| compound | space group | method | remark | magnetic moment per atom [Bohr magnetons per atom] | measured |
|---|---|---|---|---|---|
| sodium beryllium phosphide (NaBeP) | P2_13, no. 198 | r²SCANh | - | 0.00 | - |
| calcium rhodium arsenide (Ca2Rh3As) | R-3m, no. 166 | r²SCAN+rVV10 | - | 0.00 | - |
| beta-Ag2Te | - | PBE | - | 0.00 | - |
| sodium mercury palladium fluoride (Na4HgPdF8) | Cmmm, no. 65 | r2SCAN | - | 0.00 | - |
| sodium gold sulfide (Na3AuS2) | Ibam, no. 72 | r2SCAN | - | 0.00 | - |
| tin bromide (SnBr2) | Fm-3m, no. 225 | vdW-DF-cx | - | 0.00 | - |
| LiClO4 | I-42m, no. 121 | r²SCAN+rVV10 | - | 0.00 | - |
| AgIO3 | P2_13, no. 198 | r2SCAN | - | 0.00 | - |
| KCuAlF6 | P-421m | r²SCAN+rVV10 | - | 0.00 | - |
| strontium iron oxide (SrFeO4) | I4_1/a, no. 88 | r2SCAN | - | 0.00 | - |
| CsBa2BrCl4 | I4/mcm, no. 140 | r²SCAN+rVV10 | - | 0.00 | - |
| Si2O3ClF | P3, no. 143 | vdW-DF-cx | - | 0.00 | - |
| manganese oxide (MnO) | R-3m, no. 166 | PBE | - | 0.00 | - |
| K2CuNbSe4 | Fddd | r2SCAN | - | 0.00 | - |
| Tl3VS4 | I-43m | r2SCAN | - | 0.00 | - |
| thallium copper tin sulfide (Tl2Cu2SnS4) | Ibam, no. 72 | r2SCAN | - | 0.00 | - |
| barium iron tungsten oxide (Ba2FeWO6) | I4/mmm, no. 139 | r²SCAN+U | - | 0.00 | - |
| holmium nickel germanide (HoNiGe) | Pnma, no. 62 | r2SCAN | 4f moments left out | 0.00 | - |
| potassium vanadium oxide (K2VO3) | Cmcm, no. 63 | r²SCAN+U | the magnetic order is undecided | 0.17 | - |
| indium aluminum arsenide (InAlAs2) | R3m, no. 160 | r2SCAN | - | 0.00 | - |
| lithium titanium vanadium oxide (Li4Ti2V3O9) | C2/m, no. 12 | r²SCAN+U | the magnetic order is undecided | 0.00 | - |
| scandium hafnium carbide (ScHfC2) | P4/nmm, no. 129 | r2SCAN | - | 0.00 | - |
| CrFe | P4/mmm | PBE | - | 0.35 | Fe0.5Cr0.5 (alloy, Im-3m): saturation moment per atom 0.93 μB (saturation magnetisation at 0 K) |
| Ca-Ni-Sn compound Ca2NiSn2 | C2/m, no. 12 | r2SCAN | - | 0.00 | - |
| Ca2PdAu | Fm-3m | PBE | - | 0.00 | - |
| Pt-Ga compound Pt3Ga | P4/mbm, no. 127 | PBE | - | 0.00 | - |
| P2S19 | R3, no. 146 | r²SCAN+D4 | - | 0.00 | - |
| cesium potassium zirconium fluoride (CsKZrF6) | F-43m, no. 216 | r2SCAN | - | 0.00 | - |
| thallium rhenium oxide (TlReO4) | C2/m, no. 12 | r²SCAN+rVV10 | - | 0.00 | - |
| Tb2O2S | P-3m1 | r2SCAN | 4f moments left out | 0.00 | - |
| K2WO3S | C2/m, no. 12 | HSE06 | - | 0.00 | - |
| cesium platinum chloride (Cs2PtCl4) | P4/mmm, no. 123 | r²SCAN+rVV10 | - | 0.00 | - |